- CHI3 [P63], P = 8 GPa: r²SCAN+D3(BJ) volume per atom 21.7 Å³ per atom
- Nd2FeCoO6 [P4/mmm], P = 10 GPa: DFT-PBEsol net spin moment 0.95 μB/atom
- FeCu2Ga [Fm-3m], P = 6 GPa: LAK net spin moment 0.81 μB/atom
- SrAgGe3 [I4mm]: PET-OMAD-S (machine-learned potential) (remark: without LO-TO splitting) maximum zone-center phonon frequency (no LO-TO splitting) 210 cm⁻¹
- Nb2MoIr [Fm-3m]: DFT-PBEsol mass density 12.31 g/cc, mean nearest-neighbour (NN) spacing 2.749 Å, lattice constant a 6.348 Å, mean bond length between the Ir site and its 8 nearest neighbours 2.749 Å
- Rb3NiO2 [P42/mnm], spins ferromagnetic: DFT-PBEsol volume per atom 23.5 Å³ per atom
- YbMn2Ge2 [I4/mmm]: MS-B86bl (remark: not the ground state; 4f moments left out) net spin moment 0.95 μB/atom
- CH4N2S [Pmc21]: HSE06+D3 computed minimum direct band gap 4.614 eV
- Hg3Sn2Se2Te3 [C2/m]: DFT-r2SCAN (remark: doubtful: it includes the strain energy of another functional's geometry) formation energy per atom -0.16 eV per atom
- Mo10Fe4Al [Amm2]: DFT-PBE max. atomic spin moment m_s 1.570 μ_B
- VInSbF6 [P3], spins parallel: r²SCAN+rVV10 max. atomic spin moment m_s 2.659 μ_B
- MgMnCu2N [P4/mmm]: DFT-PBEsol volume per atom 11.9 Å³ per atom
- GdY3Ga4O12 [Pm]: DFT-r2SCAN net spin moment 0.35 μB/atom
- NdGaO3 [Pnma], +3% biaxial strain in the (001) plane: PBE0 max. atomic spin moment m_s 2.832 μ_B [observed: NdGaO3 (Pnma): ordered moment = 1.1 μB (for Nd, roughly, below about 1 K, by neutron diffraction, on a powder)]
- Sr2RuBiO6 [Fm-3m]: DFT-PBEsol net spin moment 0.30 μB/atom
- pyrochlore bismuth tin oxide, -1% equibiaxial strain in (110): DFT-r2SCAN energy difference ΔE with respect to the unstrained lattice 2.778 meV/atom, mean biaxial stress (tension positive) -3.048 GPa